When In$_5$P$_4$As in #82 is calculated with GFN1-xTB (tight binding), the B$_0$ is 65 GPa.
We ran PBE+D3(BJ) on HfS3 in P21/m (-3% uniaxial strain along [001]) and found that its cell volume per atom is 19.4 Å^3/atom.
We ran optB88-vdW on Ni2In-type Cu$_2$In and found that its mean density of states in a window of roughly ±0.2 eV centred on E$_F$ is 0.202 states/eV per atom.
When Sn2OF5 in C2/m is calculated with SevenNet-l3i5 (machine-learned potential), the cell volume per atom is 15.1 Å^3/atom. As measured, Sn2OF5 (C2/m) has a volume of 14.19 Å³/atom (293 K, diffraction).
When a freestanding sheet of platinum diselenide (PtSe$_2$) (-2% biaxial strain in its plane) is calculated with RPBE, the ionization potential (IP) is 5.50 eV.
When AuZn$_3$ in #221 is calculated with PW91, the cell volume per atom is 15.2 Å^3/atom. When AuZn3 (Pm-3n) is measured, the volume is 15.43 Å³/atom (diffraction).
When a freestanding sheet of Bi$_4$S$_3$Te$_3$ (+0.8% biaxial strain in its plane) is calculated with GGA-PBEsol, the directionally averaged hole effective mass (harmonic mean) is 0.264 m_0, the strain energy is 0.710 meV atom⁻¹ and the mean normal membrane stress (tension positive) is 0.626 N/m.
When a freestanding sheet of NaSbSeTe is calculated with GGA-PBEsol, the ionization potential (IP) is 4.74 eV.
We ran PBEsol+D3(BJ) on CsCl-type cesium iodide in #221 (at 8 GPa) and found that its cell volume per atom is 33.0 Å^3/atom. As measured, CsI (Pm-3m) at ambient pressure has a volume of 47.62 Å³/atom (diffraction).
We ran PET-OMat-S (machine-learned potential) on FePtSi$_4$ in #166 and found that its cell volume per atom is 14.5 Å^3/atom.
We ran PBE+U on AgCoRhF$_6$ in #102 and found that its magnetic moment is 0.33 μ_B/atom.
When In$_2$Ga$_2$AsSb$_3$ in #25 is calculated with GGA-PBEsol, the formation energy from the elements is -0.10 eV atom⁻¹.
We ran GGA-PBE on SnGeSe$_2$ in #166 (+0.75% uniaxial strain along [1-100]) and found that its c-axis lattice parameter is 20.31 Å, its D$_{calc}$ is 5.734 g cm⁻³, its ⟨d$_{NN}$⟩ is 2.900 Å, its minimum first-shell coordination distance d$_{min}$ of Sn is 3.004 Å, its maximum first-shell bond length around tin is 3.009 Å and its mean transverse strain ε$_{trans}$ is -0.206 %.
We ran r²SCAN on Fe$_2$Co$_3$PtNi$_6$ in #6 (+2% biaxial strain in the (010) plane) and found that its mean density of states in a window of roughly ±0.4 eV centred on E$_F$ is 0.840 states/eV per atom, its spin polarisation of the electronic states near the Fermi level is -64.52 % and its maximum site-projected spin moment is 3.054 Bohr magnetons.
We ran GGA-PBEsol on Ru$_2$Ni$_3$Zn in #123 (remark: doubtful) and found that its formation energy from the elements is 0.02 eV atom⁻¹.
When vanadium dioxide(R) is calculated with WC, the mean density of states in a window of roughly ±0.2 eV centred on E$_F$ is 0.516 states/eV per atom, the spin polarisation of the electronic states near the Fermi level is 93.17 % and the maximum site-projected spin moment is 0.826 Bohr magnetons.
We ran revPBE+D3(BJ) on CsRbGe$_2$Cl$_6$ in #6 and found that its electron band mass is 1.33 m_0.
When In$_2$Sn$_2$O$_7$ in #227 is calculated with rev-vdW-DF2, the directionally averaged hole effective mass (harmonic mean) is 1.016 m_0.
When ScB3N4 in Pmm2 is calculated with r²SCAN+rVV10, the mean density of states in a window of roughly ±0.2 eV centred on E$_F$ is 0.094 states/eV per atom.
We ran GGA-PBEsol on chalcopyrite CuInSe2 in I-42d (+0.8% biaxial strain in the (100) plane) and found that its strain energy is 0.486 meV atom⁻¹ and its average in-plane stress (σ$_{xx}$ + σ$_{yy}$)/2 (tensile > 0) is 0.481 GPa.
We ran PBE+U on EuRh2Si in P63/mmc and found that its formation energy from the elements is -0.76 eV atom⁻¹.
When ZrTiNb$_2$N$_4$ in #12 is calculated with GGA-PBE, the minimum first-shell coordination distance d$_{min}$ of Ti is 2.142 Å and the maximum first-shell bond length around titanium is 2.228 Å.
We ran LDA on Pb$_2$TiSnO$_6$ in #99 (-3.6% uniaxial strain along [001]) and found that its directionally averaged hole effective mass (harmonic mean) is 0.584 m_0, its strain energy is 7.848 meV atom⁻¹ and its σ (uniaxial, tension positive) is -5.657 GPa.
We ran GGA-PBE on CsMo$_2$N$_6$ in #227 (at 7.5 GPa) and found that its cell volume per atom is 15.7 Å^3/atom.